Simulation summary

Task: estimate the PBE result for CaAgAs (space group P$\bar{6}$2m) (+1.6% equibiaxial strain in (0001)).
Answer: lowest optical phonon at the zone centre (negative if imaginary) 64.90 cm⁻¹

Q: What does PET-OMat-S (machine-learned potential) give for CaF2-type CoSi$_{2}$ (external pressure of 15 GPa)?
A: The lowest optical phonon at the zone centre (negative if imaginary) is 362.4 cm⁻¹.

Q: What does LDA give for AlPO$_{4}$ (space group I$\bar{4}$)?
A: The lowest optical phonon at the zone centre (negative if imaginary) is 138.1 cm⁻¹.

Task: estimate the PBEsol result for TaNbC2 (space group R-3m) (at 6 GPa).
Answer: lowest optical phonon at the zone centre (negative if imaginary) 116.9 cm⁻¹

Q: What does SevenNet-0 (machine-learned potential) give for Ca$_{2}$LaTaO$_{6}$ (space group Pmm2)?
A: The lowest optical phonon at the zone centre (negative if imaginary) is -144.6 cm⁻¹.

Q: What does MACE-MPA-0 (machine-learned potential) give for CaMgTi$_{2}$P$_{4}$ (space group P4/mmm)?
A: The lowest optical phonon at the zone centre (negative if imaginary) is -131.5 cm⁻¹.

Q: What does Stillinger-Weber (force field) give for CdHgTe$_{2}$ (space group R3m)?
A: The lowest optical phonon at the zone centre (negative if imaginary) is 45.35 cm⁻¹.

Q: What does PBE give for SrTl (space group Pm-3m) (+2.4% biaxial strain in the (001) plane)?
A: The lowest optical phonon at the zone centre (negative if imaginary) is 80.80 cm⁻¹.

Task: estimate the LDA result for La$_{2}$O$_{3}$ (space group P$\bar{3}$m1) (-2.4% equibiaxial strain in (10$\bar{1}$0)).
Answer: lowest optical phonon at the zone centre (negative if imaginary) 111.8 cm⁻¹

Task: estimate the MACE-MPA-0 (machine-learned potential) result for Li$_{6}$O$_{2}$ClBr (space group P4/mmm).
Answer: lowest optical phonon at the zone centre (negative if imaginary) 100.2 cm⁻¹

Q: What does PET-OMAD-S (machine-learned potential) give for a sheet of WPCl (ε$_{biax}$ = +4% in plane)?
A: The lowest optical phonon at the zone centre (negative if imaginary) is 191.0 cm⁻¹.

Task: estimate the PET-MAD-S 1.6 (machine-learned potential) result for Pd$_{2}$Pb (space group P6$_{3}$/mmc).
Answer: lowest optical phonon at the zone centre (negative if imaginary) -63.81 cm⁻¹

Task: estimate the PBEsol result for GaBP$_{2}$ (space group P3m1).
Answer: lowest optical phonon at the zone centre (negative if imaginary) 113.9 cm⁻¹

Q: What does REBO (force field) give for a sheet of MoS$_{2}$ (ε$_{biax}$ = +1% in plane)?
A: The lowest optical phonon at the zone centre (negative if imaginary) is 281.9 cm⁻¹.

Q: What does PBE give for Al$_{2}$PAs (space group P$\bar{4}$m2) (shear strain of +3.6% between the [100] and [001] directions)?
A: The lowest optical phonon at the zone centre (negative if imaginary) is 120.8 cm⁻¹, the mean electronic relative permittivity is 8.830 and the long-wavelength refractive index (mean over directions) is 2.971.

Task: estimate the PBE+D3(BJ) result for WMoS$_{2}$Se$_{2}$ (space group P3m1) (+2.4% equibiaxial strain in (0001)).
Answer: lowest optical phonon at the zone centre (negative if imaginary) 28.25 cm⁻¹

Task: estimate the PBE result for GaBAs2 (space group P-4m2).
Answer: lowest optical phonon at the zone centre (negative if imaginary) 110.6 cm⁻¹

Task: estimate the PET-MAD-S 1.6 (machine-learned potential) result for B$_{2}$NP (space group R3m).
Answer: lowest optical phonon at the zone centre (negative if imaginary) 309.2 cm⁻¹

Q: What does PBEsol give for δ-AuSn (shear strain of +3% between the [0001] and [11$\bar{2}$0] directions)?
A: The lowest optical phonon at the zone centre (negative if imaginary) is 53.16 cm⁻¹.

Task: estimate the PBE result for NaYbSe2 (space group R-3m).
Answer: lowest optical phonon at the zone centre (negative if imaginary) 102.6 cm⁻¹, mean electronic relative permittivity 5.925, long-wavelength refractive index (mean over directions) 2.434 and birefringence (extraordinary less ordinary index) -0.343

Task: estimate the PBEsol result for cubic SrTiO3 (space group Pm-3m).
Answer: lowest optical phonon at the zone centre (negative if imaginary) -74.60 cm⁻¹, mean electronic relative permittivity 6.308, long-wavelength refractive index (mean over directions) 2.511 and birefringence (extraordinary less ordinary index) 0.000
When it is measured, the electronic permittivity is 5.2 (perovskite) and the refractive index is 2.3853 (at 640 nm). When SrTiO3 (phase not stated) is measured, the size of the birefringence is 0.0024 (single crystal, fully 18O-substituted, approximate low-temperature maximum, under 1.40 kV/cm along [110], rotating analyzer).

Task: estimate the LDA result for SnO$_{2}$ (space group P3$_{2}$21).
Answer: lowest optical phonon at the zone centre (negative if imaginary) 106.2 cm⁻¹, mean electronic relative permittivity 4.448 and long-wavelength refractive index (mean over directions) 2.109
In experiments on SnO2 (P42/mnm), the electronic permittivity is 4.05 (average over crystal directions) and the refractive index is 2 (at 589 nm).

Q: What does PBEsol give for RbKAs$_{2}$F$_{12}$ (space group P$\bar{1}$)?
A: The lowest optical phonon at the zone centre (negative if imaginary) is 23.74 cm⁻¹.

Q: What does SevenNet-l3i5 (machine-learned potential) give for InZnAs (space group F$\bar{4}$3m)?
A: The lowest optical phonon at the zone centre (negative if imaginary) is 47.31 cm⁻¹.

Q: What does PET-OMat-S (machine-learned potential) give for Ti2Ag (space group I4/mmm)?
A: The lowest optical phonon at the zone centre (negative if imaginary) is 123.8 cm⁻¹.

Task: estimate the PBEsol result for TlScF$_{4}$ (space group P4/mmm) (uniaxial strain ∥ [001]: +1%).
Answer: lowest optical phonon at the zone centre (negative if imaginary) -65.78 cm⁻¹, mean electronic relative permittivity 2.767, long-wavelength refractive index (mean over directions) 1.663 and birefringence (extraordinary less ordinary index) -0.026

Q: What does MACE-MPA-0 (machine-learned potential) give for SbB5N6 (space group P3m1)?
A: The lowest optical phonon at the zone centre (negative if imaginary) is 87.06 cm⁻¹.

Q: What does rigid-ion Morse (force field) give for TiSiO$_{4}$ (space group C2)?
A: The lowest optical phonon at the zone centre (negative if imaginary) is 14.31 cm⁻¹.

Task: estimate the PBEsol result for Pb2HfTiO6 (space group P4mm).
Answer: lowest optical phonon at the zone centre (negative if imaginary) 38.40 cm⁻¹, mean electronic relative permittivity 6.561, long-wavelength refractive index (mean over directions) 2.561 and birefringence (extraordinary less ordinary index) -0.077

Q: What does rigid-ion Morse (force field) give for BaSrTi$_{2}$O$_{6}$ (space group Cm) (+2% (001) biaxial strain, out-of-plane dimension fixed) (remark: doubtful)?
A: The lowest optical phonon at the zone centre (negative if imaginary) is 108.0 cm⁻¹.

Task: estimate the PBEsol result for Mg$_{2}$ZnO$_{3}$ (space group I4/mmm) (+1.6% uniaxial deformation along [100], cell otherwise fixed).
Answer: lowest optical phonon at the zone centre (negative if imaginary) 153.0 cm⁻¹

Task: estimate the MACE-MPA-0+D3(BJ) (machine-learned potential) result for Al$_{2}$InGaO$_{6}$ (space group R3).
Answer: lowest optical phonon at the zone centre (negative if imaginary) 162.9 cm⁻¹